Simulation summary

We ran PET-OMat-S (machine-learned potential) on tetragonal Ta5Rh intermetallic (P4/mmm) ((001) biaxial strain, ε = -2%) (remark: without LO-TO splitting) and found that its highest Γ-point phonon frequency is 186 cm⁻¹.
We ran PET-MAD-S 1.6 (machine-learned potential) on tetragonal AuGaSe2 (gold gallium selenide) (I-42d) and found that its min. optical phonon freq. at Γ (imag. as negative) is -30.85 cm⁻¹.
When cubic LaAu4Pd intermetallic (F-43m) is calculated with HSE06, the Poisson's ratio νH in the Hill approximation is 0.356, the longitudinal wave speed cL in a polycrystal is 3.459 km s⁻¹, the aggregate shear-wave velocity VS is 1.635 km s⁻¹ and the θD^el is 201.7 K.
When trigonal In2AlN3 (indium aluminum nitride) (P-3m1) ((0001) biaxial strain, ε = +2.4%) is calculated with r²SCAN, the min. optical phonon freq. at Γ (imag. as negative) is 111.1 cm⁻¹.
When rhombohedral TiV2MoO6 (titanium vanadium molybdenum oxide) (R3) is calculated with AM05 (remark: doubtful: the gap is so narrow that the bands may be crossed or inverted), the theoretical E_gap is 0.04 eV.
When rhombohedral Ti2IrN (titanium iridium nitride) (R-3m) is calculated with r²SCAN, the intrinsic resistivity at 300 K is 27.2 μΩ·cm.
Experiment gives AuIn2 (Fm-3m) a volume of 22.91 Å³/atom (diffraction). We ran HSE06 on AuIn2 (Fm-3m) and found that its atomic volume is 23.8 Å³/atom.
We ran LDA on hexagonal RbZnSb (rubidium zinc antimonide) (P63/mmc) and found that its theoretical direct gap Eg,dir is 0.354 eV.
In the lab, CaBr2 (Pnnm) shows a density of 3.353 g/cm³ (given as specific gravity). We ran r²SCAN on cubic CaBr2 (calcium bromide) (Fm-3m) and found that its lattice constant a is 7.130 Å, its density is 3.662 g/cm^3, its avg. NN distance rNN is 3.088 Å and its average bond length from Br to its 4 closest atoms is 3.088 Å.
In experiments on Co3V2O8 (orthorhombic stable form, Cmce), the density is 4.69 g/cm³ (X-ray density, X-ray diffraction). We ran HSE06 on Co3V2O8 (P-1) and found that its density is 4.165 g/cm^3, its avg. NN distance rNN is 1.764 Å, its lattice constant a is 5.289 Å, its cell length b is 5.263 Å, its c-axis lattice parameter is 6.754 Å and its average first-shell bond length around the Co site is 2.034 Å.
When tetragonal CaPdCuGe2 (calcium palladium copper germanide) (I-4m2) is calculated with MS-PBEl, the electronic density of states near the Fermi level (within about 0.2 eV) is 0.431 states/eV per atom.
We ran HSE06 on orthorhombic RuCu intermetallic (Pmma) and found that its min. optical phonon freq. at Γ (imag. as negative) is 104.0 cm⁻¹.
Measurements on unstrained AgCl (Fm-3m) find a smallest direct gap of 5.15 eV (single crystal, direct transition at zone centre). We ran HSE06 on B1 AgCl (uniaxial strain ε = -0.8% along [111]) (remark: doubtful: the pseudopotential, basis or grid may have caused an error) and found that its theoretical direct gap Eg,dir is 4.088 eV.
When tetragonal Sc3Ru2Au intermetallic (P4/mmm) is calculated with SevenNet-0 (machine-learned potential), the min. optical phonon freq. at Γ (imag. as negative) is 57.25 cm⁻¹.
We ran HSE06 on rhombohedral Ca2Co3Au intermetallic (R-3m) and found that its electronic density of states near the Fermi level (within about 0.2 eV) is 0.214 states/eV per atom, its electron spin polarization in an energy window around EF is 15.99 % and its max. atomic spin moment ms is 1.893 μ_B.
When monoclinic Sn2PtS3Se3 (Cm) ((001) biaxial strain, ε = +1%) is calculated with LDA (remark: doubtful: it relaxed to a cell whose proportions differ from the given one's by over 8%), the total energy per atom referenced to zero strain is 1.517 meV/atom and the mean in-plane stress σ∥ (positive = tensile) is 1.108 GPa.
We ran HSE06+D3(BJ) on trigonal AcF2I (P-3m1) (remark: without LO-TO splitting) and found that its highest Γ-point phonon frequency is 333 cm⁻¹.
As measured, CuSbTe2 (phase not stated) has a thermal conductivity of 1.34 W/(m K). When orthorhombic CuSbTe2 (Pnma) is calculated with r²SCAN (remark: doubtful), the average lattice thermal conductivity at 300 K is 1.252 W/m-K and the isotropic average of the lattice thermal conductivity tensor at 300 K in the absence of isotopic disorder is 1.259 W/m-K.
When IrRhIn2 (Fm-3m) is calculated with r²SCAN, the lattice constant a is 6.430 Å, the density is 13.11 g/cm^3 and the avg. NN distance rNN is 2.784 Å.
We ran SevenNet-0 (machine-learned potential) on tetragonal Hf4ZnP (hafnium zinc phosphide) (I422) and found that its atomic volume is 18.7 Å³/atom.
When tetragonal BaBe2As2 (barium beryllium arsenide) (I4/mmm) (lattice parameters set to BaBe2P2 values) is calculated with LDA, the theoretical E_gap is 0.00 eV.
When monoclinic Be2Cd2ZnHgS6 (Cm) is calculated with vdW-DF-cx+U, the electron band mass is 0.17 mₑ.
We ran LDA on gamma-GaSe (R3m) (uniaxial strain ε = -2% along [1-100]) and found that its min. optical phonon freq. at Γ (imag. as negative) is 56.13 cm⁻¹.
Experimentally, TeO2 (alpha-TeO2 (paratellurite), P41212) has a smallest direct gap of 3.79 eV (powder, diffuse reflectance spectroscopy). We ran HSE06 on orthorhombic TeO2 (P212121) and found that its theoretical direct gap Eg,dir is 4.454 eV.
We ran HSE06 on orthorhombic Li2GeSe3 (Imm2) and found that its theoretical E_gap is 1.53 eV.
When monoclinic ScGaN2 (scandium gallium nitride) (Cm) is calculated with LDA (remark: doubtful: it includes the strain energy of another functional's geometry), the E_f is -1.35 eV atom⁻¹.
When rhombohedral GeSi3C3Sn (R3m) is calculated with OFR2, the E_f is 0.34 eV atom⁻¹.
We ran evGW@r²SCAN on CsK2BiF6 (R3) (at 1.5 GPa) and found that its theoretical direct gap Eg,dir is 8.713 eV.
When trigonal Sc2InN3 (scandium indium nitride) (P-3m1) is calculated with LDA, the theoretical direct gap Eg,dir is 1.980 eV.
When cubic Ga4As3P (P-43m) is calculated with PET-OMAD-S (machine-learned potential), the excess enthalpy over a mechanical mixture of F-43m GaP and F-43m GaAs is 4.363 meV/atom.
When trigonal TiMnTe4 (titanium manganese telluride) (P-3m1) is calculated with MS-B86bl, the magnetic moment per atom is 0.51 Bohr magnetons per atom.
When hexagonal Mo2InC (molybdenum indium carbide) (P-6m2) is calculated with mBEEF, the atomic volume is 14.2 Å³/atom.